With DFT-PBEsol, we obtain for ordered Ga1.5Al1.5NSb2 (space group P3m1) (remark: without LO-TO splitting) a highest-frequency Γ mode without LO–TO splitting of 681 cm^-1.
Calculations on ordered Na0.5Li0.5AuPbTe2 (space group P2) (-3% uniaxial strain along [100], other dimensions held) with DFT-HSE06 (remark: without LO-TO splitting) yield a highest-frequency Γ mode without LO–TO splitting of 220 cm^-1.
With DFT-HSE06, we obtain for CoSnCl5F (space group P1) (at 1 GPa) (remark: without LO-TO splitting) a highest-frequency Γ mode without LO–TO splitting of 420 cm^-1.
Calculations on ordered Mg0.75Cd0.25O (space group R-3m) with MACE-MPA-0 (machine-learned potential) (remark: without LO-TO splitting) yield a highest-frequency Γ mode without LO–TO splitting of 564 cm^-1.
With DFT-r2SCAN, we obtain for α-tin (remark: without LO-TO splitting) a highest-frequency Γ mode without LO–TO splitting of 189 cm^-1. Experiment gives Sn (diamond cubic (alpha-Sn), Fd-3m) a highest zone-centre phonon of 198 cm⁻¹ (film, 300 K, Raman spectroscopy).
With EAM (force field), we obtain for TiAg (space group P4/mmm) (remark: without LO-TO splitting) a highest-frequency Γ mode without LO–TO splitting of 230 cm^-1.
With DFT-r2SCAN, we obtain for ordered CdS0.8Se0.2 (space group R3m) (at 4 GPa) (remark: without LO-TO splitting) a highest-frequency Γ mode without LO–TO splitting of 318 cm^-1.
With DFT-HSE06, we obtain for EuAg2Zn2 (space group I4/mmm) (on the lattice of CaAg2Zn2) (remark: without LO-TO splitting) a highest-frequency Γ mode without LO–TO splitting of 191 cm^-1.
With DFT-PBEsol, we obtain for LiCdSb (space group P63mc) (remark: without LO-TO splitting) a highest-frequency Γ mode without LO–TO splitting of 213 cm^-1.
With GFN1-xTB (tight binding), we obtain for Ga2AlBP4 (space group R3m) (remark: without LO-TO splitting) a highest-frequency Γ mode without LO–TO splitting of 645 cm^-1.
With DFT-r2SCAN, we obtain for Cd3Zn4Se7 (space group R3) (remark: without LO-TO splitting) a highest-frequency Γ mode without LO–TO splitting of 212 cm^-1.
With DFT-PBEsol, we obtain for KAlF2Cl2 (space group P4/mmm) (remark: without LO-TO splitting) a highest-frequency Γ mode without LO–TO splitting of 539 cm^-1.
Calculations on HfZr2Au (space group P4/mmm) with DFT-PBEsol (remark: without LO-TO splitting) yield a highest-frequency Γ mode without LO–TO splitting of 175 cm^-1.
With HISS, we obtain for NiAu3In2 (space group P-3m1) (remark: without LO-TO splitting) a highest-frequency Γ mode without LO–TO splitting of 159 cm^-1.
With DFT-HSE06, we obtain for AgGeSb (space group P213) (remark: doubtful: this method may have relaxed the cell to another structure than the given one; without LO-TO splitting) a highest-frequency Γ mode without LO–TO splitting of 147 cm^-1.
Calculations on InPS3Se (space group P1) (-3% uniaxial strain along [001]) with DFT-PBEsol (remark: without LO-TO splitting) yield a highest-frequency Γ mode without LO–TO splitting of 539 cm^-1.